Computed values

Calculations on quartz (O2Si) (P3_121) with BKS (force field) yield an elastic stiffness coefficient c44 of 50.01 GPa, a ν_VRH of 0.120, a polycrystalline longitudinal elastic wave velocity vl of 6.053 km/s, a polycrystalline shear wave velocity of 3.979 km/s and a Debye temperature from elastic constants of 555.8 K. Experimentally, it has a C44 of 57.1 GPa (α-quartz, single crystal), a Poisson's ratio of 0.084 (alpha quartz), a longitudinal speed of sound of 6.03 km/s (quartz), a transverse speed of sound of 4.09 km/s (295 K, Voigt-Reuss-Hill average of measured elastic constants) and a Debye temperature of 586 K (quartz, single crystal). With PBE, we obtain for Ca2Ni7ZnP3 (I-4m2) a net magnetic moment μ of 0.00 μ_B/atom. Calculations on Bi (Fm-3m) with PBE yield a density of 10.91 g/cm3, a ⟨dNN⟩ of 3.556 Å, an a-axis length of 5.029 Å and a shortest Bi nearest-neighbor distance of 3.556 Å. Experiment gives Bi (A7, R-3m) a density of 9.8 g/cm³ (293 K). With PW91, we obtain for AgAlCu2 (P3m1) a calculated band-gap energy of 0.00 eV. With revTPSS, we obtain for K2NiF4-type O4Sr2Zr ((001) in-plane biaxial strain of +0.8%) an average volume per atom of 15.8 Å³/atom. With CHGNet 0.3.0 (machine-learned potential), we obtain for NbO6Ta2 (P-3m1) ((0001) in-plane biaxial strain of +2.4%) an energy difference ΔE with respect to the unstrained lattice of 8.172 meV per atom and an average in-plane stress (σxx + σyy)/2 (tensile > 0) of 5.949 GPa. Calculations on AsB2Sb (P3m1) ((0001) in-plane biaxial strain of -1.6%) with PBEsol yield a frequency of the lowest Γ-point optical mode (negative values denote imaginary frequencies) of 104.9 cm^-1. With HSE06, we obtain for BaLuO2I (Cmcm) a calculated Eg^dir of 4.151 eV.